Computed values

We ran HISS on K2SbBr5 in C2 and found that its electron band mass is 0.38 m_e.
When Hg substituting for Na (site 1 of 2) in Na2LiIrCl6 in R3 (1 in 8) is calculated with HSE06 hybrid DFT, the calculated maximum gap around the Fermi energy is 1.785 eV, the calculated E_LUMO − E_HOMO is 1.049 eV, the net magnetic moment of the simulation cell (spin only) is 1 μ_B and the max. atomic spin moment m_s is 0.465 μ_B.
We ran HSE06 hybrid DFT on orthorhombic ZnGeN2 in Pna21 and found that its calculated maximum gap around the Fermi energy is 3.229 eV and its calculated E_LUMO − E_HOMO is 3.229 eV. Experiment gives it a band gap of 3.2 eV.
We ran HSE06 hybrid DFT on a Co-for-Fe substitution (12-fold site) in cubic Al₈Fe₅ in I4̄3m (substituted fraction x = 1/10) and found that its near-Fermi-level density of states (DOS, window half-width ≈ 0.4 eV) is 0.281 states/eV per atom, its spin polarization near the Fermi level is -9.18 %, its net magnetic moment of the simulation cell (spin only) is 19 μ_B and its max. atomic spin moment m_s is 2.644 μ_B.
We ran DFT (PBEsol) on the (100) surface of Zr3B4 in Immm (8.0 Å film) and found that its calculated energy gap is 0.00 eV.
We ran HSE06 hybrid DFT on a (101̄0)-oriented hexagonal MoVSi surface in P6̄2m (5.7 Å thin film) and found that its workfunction is 4.83 eV.
When a (101̄0)-oriented hexagonal Sn₃Rh₂IrSc₃ surface in P6̄2m (12.8 Å thin film) is calculated with r2SCAN+SOC, the near-Fermi-level density of states (DOS, window half-width ≈ 0.2 eV) is 0.647 states/eV per atom.
We ran MACE-MPA-0 (machine-learned potential) on a neutral vacant Rh site in cubic Cu₄AuRh in F4̄3m (24 atoms per supercell, pure elements as reference) and found that its defect formation enthalpy ΔH_f is 0.72 eV.
We ran vdW-DF3-opt1 on a (110)-oriented orthorhombic Pd₃Ti₂ surface in Cmcm (17.8 Å thin film) (remark: doubtful: it includes the strain energy of another functional's geometry) and found that its γ_surf is 2.02 J/m².
We ran DFT-LDA on a (112̄0)-oriented trigonal Ba₂SH₂ surface in P3̄m1 (8.9 Å thin film) (remark: doubtful: it includes the strain energy of another functional's geometry) and found that its γ_surf is 0.59 J/m².
We ran MS-B86bl on a Sr-for-Ca substitution (next to 7 Se) in triclinic CaAsSe₃ in P1 (Sr doping level: 16.7%) and found that its calculated maximum gap around the Fermi energy is 1.475 eV and its calculated E_LUMO − E_HOMO is 1.475 eV.
We ran DFT (PBEsol) on Nb substituting for Np in NpP in Fm-3m (1 in 16) and found that its substitution energy E_sub is -0.53 eV.
When rhombohedral TiCl₂ in R3m is calculated with PBEsol+DMFT, the largest persistent d-electron local moment in the paramagnet is 0.021 μ_B and the highest instantaneous on-site magnetic moment of the d electrons is 1.554 μ_B.
We ran HSE06 hybrid DFT on a Si-for-C substitution in rhombohedral Ni₃C (substituted fraction x = 1/8) and found that its near-Fermi-level density of states (DOS, window half-width ≈ 0.4 eV) is 0.334 states/eV per atom.
We ran BLYP on TaNb3Ni2Si4 in Cm (remark: doubtful: it includes the strain energy of another functional's geometry) and found that its E_f is -0.43 eV per atom.
When the (001) surface of BaAu2SiSe4 in I222 (8.2 Å film) is calculated with TM (remark: doubtful: it includes the strain energy of another functional's geometry), the γ_surf is 0.37 J/m².
When a neutral H vacancy (site 4 of 5) in KMgH9C2O10 in P-1 (46-atom cell, from the pure elements) is calculated with HSE06 hybrid DFT, the defect formation enthalpy ΔH_f is 3.22 eV.
We ran r2SCAN meta-GGA on 1T-VSe₂ and found that its near-Fermi-level density of states (DOS, window half-width ≈ 0.4 eV) is 0.580 states/eV per atom, its spin polarization near the Fermi level is 78.13 % and its max. atomic spin moment m_s is 1.301 μ_B.
When MnFe2F8 in I-42m is calculated with r2SCAN meta-GGA (remark: not the ground state), the E_f is -2.63 eV per atom.
We ran HSE06 hybrid DFT on hexagonal LaBr₃ in P6₃/m and found that its calculated energy gap is 4.67 eV. As measured, LaBr3 (P63/m) has a band gap of 5.9 eV.
When Ag substituting for Ir in LaIrNi2 in R3m (1 in 8) is calculated with HSE12s, the near-Fermi-level density of states (DOS, window half-width ≈ 0.4 eV) is 0.468 states/eV per atom.
We ran DFT (PBEsol) on the (111) surface of Co3Ni in Pm-3m (10.0 Å film) and found that its workfunction is 5.24 eV.
When a (110)-oriented tetragonal Ag₂V₃ surface in I4/mmm (6.4 Å thin film) is calculated with BEEF-vdW (remark: doubtful: it includes the strain energy of another functional's geometry), the γ_surf is 1.67 J/m².
We ran TM on TiWO5 in Pmm2 (remark: doubtful: it includes the strain energy of another functional's geometry) and found that its E_f is -2.39 eV per atom.